At the DFT (PBEsol) level, fluorite thoria (+2% equibiaxial strain in (001), other strain components zero) (remark: without LO-TO splitting) shows a highest zone-center phonon frequency of 442 cm-1. Measurements on ThO2 (Fm-3m) find a highest zone-centre phonon of 466 cm⁻¹ (by Raman spectroscopy, on a single crystal).

At the DFT (PBEsol) level, ZrAgTeSe (R3m) (at 4 GPa) shows a volume of 21.7 Å³/atom.

According to DFT (PBEsol), CuAu-ordered GaP₀.₅As₀.₅ (P4̄m2) ((100)-plane biaxial strain: +1%) has a calculated band gap of 0.85 eV. Measurements on unstrained GaP0.5As0.5 (alloy, F-43m) find a band gap of 2.0 eV (300 K).

At the SCAN level, CdSn₂Se₂Te (C2/c) (ordered C2 structure with 56% unlike-atom pairs) (remark: doubtful: it includes the strain energy of another functional's geometry) shows an energy relative to the Imm2 order of -5.735 meV/atom.

According to PET-MAD-S 1.6+D3(BJ) (machine-learned potential), antimony(III) telluride (Sb₂Te₃) (R3̄m) (at 8 GPa) has a volume of 27.7 Å³/atom. In the lab, Sb2Te3 (R-3m) at ambient pressure shows a volume of 31.97 Å³/atom (302 K, diffraction).

According to DFT-LDA, MgSnTe₂ (P4/mmm) has a calculated band gap of 0.00 eV.

At the DFT (PBE) level, Cd₂OFCl (Cmme) (remark: doubtful) shows a hole mass (harmonic mean over directions) of 0.696 m_e.

At the hybrid DFT (HSE06) level, rock-salt neodymium monosulfide (-1.2% uniaxial deformation along [001]) shows a calculated band gap of 0.00 eV. When unstrained NdS (NaCl type, Fm-3m) is measured, the band gap is 0 eV (a metal, no gap).

According to revPBE, SrNiOS (Pmmm) has a calculated band gap of 0.00 eV.

At the rev-vdW-DF2 level, NbReS₂Se₂ (Cm) shows a hole mass (harmonic mean over directions) of 0.840 m_e.

At the DFT (PBE) level, LaYSc2O6 (P4/mmm) shows a calculated smallest direct gap of 2.604 eV.

At the DFT (r2SCAN) level, Cu₃TaAs₂I₂ (Cmm2) ((010)-plane biaxial strain: +0.75%) shows a mean electron effective mass of 1.22 m_e.

According to DFT (PBEsol), LiBaGaP₂ (I4̄m2) has a hole mass (harmonic mean over directions) of 0.254 m_e.

At the Stillinger-Weber (force field) level, Cd4Hg2SSe5 (P3m1) (+1% uniaxial strain along [0001]) shows a volume of 27.4 Å³/atom.

At the PET-MAD-S 1.6 (machine-learned potential) level, orthorhombic GeS (Pnma) (remark: doubtful: it includes the strain energy of another functional's geometry) shows an energy relative to the rocksalt structure of -89.10 meV/atom.

According to GW (G₀W₀@PBE), MoTeSe (R3m) ((0001)-plane biaxial strain: +2%) has a calculated band gap of 0.79 eV.

At the SevenNet-l3i5+D3(BJ) (machine-learned potential) level, 3R-molybdenum disulphide (R3m) ([0001]–[112̄0] shear strain: +0.75%) shows a lowest optical phonon at the zone centre (negative if imaginary) of 248.7 cm⁻¹.

According to DFT (PBE), MnRu₃ (P4/mmm) (lattice fixed to that of MnNi₃) has a density of states within about 0.4 eV of the Fermi level of 0.975 states/eV per atom and a largest spin moment on one atom of 1.104 μB.

At the AM05 level, AgCuCl2 (R3m) shows a calculated smallest direct gap of 0.413 eV.

At the PET-MAD-S 1.6 (machine-learned potential) level, MgAg2 (Fd-3m) shows a lowest optical phonon at the zone centre (negative if imaginary) of -30.77 cm⁻¹.

At the rSCAN level, Pt2Ni2SiGe3 (Pm) shows a density of states within about 0.2 eV of the Fermi level of 0.297 states/eV per atom.

According to PET-OMat-S (machine-learned potential), GeSc₂Se₂Te₂ (Imm2) has a lowest optical phonon at the zone centre (negative if imaginary) of -82.94 cm⁻¹.

According to PW91, LaLuY₂O₆ (P3m1) ((0001)-plane biaxial strain: -1.5%) (remark: doubtful: it includes the strain energy of another functional's geometry) has an energy relative to the unstrained cell of 8.607 meV/atom.

At the DFT (PBE) level, Sr₂ZrRuO₆ (C2/m) shows a volume of 13.3 Å³/atom.